DFT results

GGA-PBE predicts that the (001) surface of Zr3VO8 in Immm (6.8 Å film) has a largest on-site spin moment of 0.692 μB.
HSE03 gives Zn2MnMg3O6 in P3m1, No. 156 (remark: not the ground state) a largest on-site spin moment of 4.007 μB.
GGA-PBEsol gives vanadium substituting for Sn (site 2 of 2) in tin carbide in P6_3mc, No. 186 (under +0.8% of biaxial strain in the (0001) plane, 25% V) (remark: doubtful) a largest on-site spin moment of 0.994 μB.
GGA-PBEsol gives a neutral vacant P site (next to 2 B) in B3AlP4 in P-4m2, No. 115 (32-atom cell) a largest on-site spin moment of 0.067 μB.
GGA-PBE gives normal spinel cobalt gallate a largest on-site spin moment of 2.538 μB.
GGA-PBE gives LaGd3O6 in Pm a largest on-site spin moment of 6.780 μB.
GGA-PBEsol predicts that an ultrathin sheet of Cr2IBr5 has a largest on-site spin moment of 2.751 μB.
GGA-PBEsol predicts that a neutral W-on-Te antisite (site 2 of 3) in WMoSeTe3 in P3m1 (24-atom cell) has a largest on-site spin moment of 0.000 μB.
GGA-PBE gives magnesiochromite (magnesium chromite) (remark: not the ground state) a largest on-site spin moment of 3.088 μB. When MgCr2O4 (Fd-3m) is measured, the ordered moment is 2.2 μB (spinel, for Cr).
GGA-PBEsol predicts that the (010) surface plane of β-cesium chromium trichloride (7.1 Å film) (remark: not the ground state) has a largest on-site spin moment of 3.312 μB.
LDA+U gives perovskite rubidium manganese trifluoride a largest on-site spin moment of 4.659 μB.
LDA predicts that PtMnS4 in P2/m, No. 10 has a largest on-site spin moment of 2.654 μB.
PW91 predicts that neutral Al on the As site in AlGaAsSb in R3m, No. 160 (28-atom cell) has a largest on-site spin moment of 0.000 μB.
GGA-PBE gives the (001) surface of MnS2 in Pa-3 (5.5 Å film) a largest on-site spin moment of 2.753 μB.
rev-vdW-DF2 predicts that an ultrathin sheet of Ni2CdBr6 in C2/m, No. 12 (1 layer) has a largest on-site spin moment of 1.353 μB.
GGA-PBE gives CoMoSi in F-43m, No. 216 a largest on-site spin moment of 0.331 μB.
GGA-PBE predicts that the (010) surface plane of MnCoBaGe2 in Fdd2, No. 43 (5.3 Å film) has a largest on-site spin moment of 3.400 μB.
GGA-PBEsol gives N substituting for O (site 2 of 3) in theta-Al2O3 in C2/m (1 in 18) (remark: doubtful) a largest on-site spin moment of 0.528 μB.
r²SCAN gives MnK2S2 in Ibam, No. 72 a largest on-site spin moment of 4.311 μB. Measurements on it find an ordered moment of 2.279 μB (orthorhombic MnK2S2 type, single crystal, for Mn, 4 K, single-crystal neutron diffraction).
PBE+U gives the (010) surface plane of MnCa3O4 in C2/m, No. 12 (5.0 Å film) a largest on-site spin moment of 4.471 μB.
HSE gives cubic perovskite BaRuO3 in Pm-3m a largest on-site spin moment of 1.273 μB.
revPBE predicts that a (100) film of MgFeF4 (about 10 Å thick ({110} on the underlying tetragonal axes), with H for the outermost F) has a largest on-site spin moment of 3.733 μB.
LDA predicts that chromium silicon telluride in R-3, No. 148 has a largest on-site spin moment of 3.494 μB. Experimentally, CrSiTe3 (R-3) has an ordered moment of 2.86 μB (layered rhombohedral, single crystal, for Cr, 2 K, dc magnetization).
HSE gives Al substituting for Zn (next to 1 S and 3 Se) in Zn2SSe in P3m1, No. 156 (1 in 18) a largest on-site spin moment of 0.032 μB.
HSE gives VNbTiHfO8 in Cm, No. 8 a largest on-site spin moment of 1.523 μB.
GGA-PBE gives the (110) surface of Ni2MnIn in Fm-3m (8.6 Å film) (remark: doubtful: the result may have an error that comes from the set-up or the analysis) a largest on-site spin moment of 3.735 μB.
GGA-PBE predicts that a neutral vacant In site (site 2 of 5) in AlIn5N6 in P3m1, No. 156 (36-atom cell) (remark: doubtful) has a largest on-site spin moment of 0.503 μB.
GGA-PBEsol predicts that a neutral H interstitial defect in sinoite (disilicon dinitride oxide) (40-atom cell) (remark: doubtful) has a largest on-site spin moment of 0.697 μB.
PBE+U predicts that lithium niobate-type FeTiO3 has a largest on-site spin moment of 3.711 μB. Experimentally, FeTiO3 (R-3) has an ordered moment of 4 μB (for Fe, approximate, neutron diffraction).
r2SCAN+rVV10 predicts that NiMn2O3 in P-3m1, No. 164 has a largest on-site spin moment of 4.120 μB.
GGA-PBEsol predicts that a film with its surfaces parallel to the (111) planes of elemental silver (about 7 Å thick, with Fe for the outermost Ag) has a largest on-site spin moment of 3.165 μB.
GGA-PBE predicts that neutral Sr on the Ti site in tausonite (strontium titanium oxide) (35-atom cell) has a largest on-site spin moment of 0.110 μB.